DFT results

formula	space group	system	functional	remark	result	experiment
GeC (germanium carbide)	P6_3/mmc	-	rev-vdW-DF2	doubtful	hole effective mass mh* harmonically averaged over directions 0.450 m₀	-
HfSnO4	P2/c	-	SevenNet-l3i5 (machine-learned potential)	-	ΔEf -2.58 eV/atom	-
Ga2SeTe2	-	two-dimensional crystal, on the lattice of Sb2SeTe2	PBEsol	-	E_vac − EF 5.44 eV	-
ordered Ge0.5Sn0.5O2	Cmmm	-	PW91	-	hole effective mass mh* harmonically averaged over directions 1.405 m₀	-
2H-silicon carbide	-	-0.5% uniaxial strain along [0001]	non-SCC DFTB (tight binding)	without LO-TO splitting	top zone-centre optical mode 810 1/cm	unstrained SiC (3-layer polytype, F-43m): highest zone-centre phonon = 795 cm⁻¹ (Raman)
FeS (iron(II) sulfide)	P6_3/mmc	-	PBEsol	-	magnetic moment 0.08 μB/atom	-
KSrVO4 (potassium strontium vanadate)	Pnma	+3% biaxial strain in the (100) plane, other dimensions held	PBE	-	mean NN distance 1.974 Å; minimum first-shell coordination distance d_min of Sr 2.610 Å; distance from Sr to its farthest first-shell neighbor 2.800 Å	-
MgMnS2	C2/m	-	PET-OMat-S (machine-learned potential)	-	G_Hill 36.19 GPa; Young's modulus E in the Hill approximation 93.24 GPa; Poisson's ratio (Voigt–Reuss–Hill average) 0.288; speed of sound (longitudinal, polycrystalline) 6.035 km/s; vt (polycrystal) 3.292 km/s; Debye characteristic temperature from elastic data 418.5 K	-
In3GaAl2Sb6	Cm	-	SevenNet-l3i5+D3(BJ) (machine-learned potential)	without LO-TO splitting	top zone-centre optical mode 287 1/cm	-
L21 LuCu2In	-	-	r2SCAN	-	electronic density of states near the Fermi level (within about 0.2 eV) 0.302 states/eV per atom; average vF 7.601 10⁵ m/s	-
L10 NiFe	P4/mmm	+3% biaxial strain in the (110) plane	PBEsol	-	electronic density of states near the Fermi level (within about 0.2 eV) 0.656 states/eV per atom; average vF 4.436 10⁵ m/s; electron spin polarization in an energy window around EF -30.07 %; maximum site-projected spin moment 2.545 μ_B; half-trace of the in-plane stress tensor (compression negative) 5.495 GPa	unstrained Fe0.5Ni0.5 (alloy, Fm-3m): ordered moment = 2.6 μB (for Fe, neutron diffraction and magnetometry)
AgTlTe	Pnma	+1.6% biaxial strain in the (001) plane	TASK	doubtful	hole effective mass mh* harmonically averaged over directions 0.675 m₀	-
Cu2ZnHfS4	I-4	-	revTPSS	doubtful	hole effective mass mh* harmonically averaged over directions 0.830 m₀	-
Cd5HgS3Se3	Cm	-	WC	doubtful: it includes the strain energy of another functional's geometry	ΔEf -0.51 eV/atom	-
MoSe2	-	sheet, +1% biaxial strain in its plane	HSE06@PBE	-	calculated band gap 1.78 eV	-
CsAu (cesium auride)	Pm-3m	-1.5% uniaxial strain along [111]	r2SCAN	-	conduction-band effective mass 0.21 m₀	-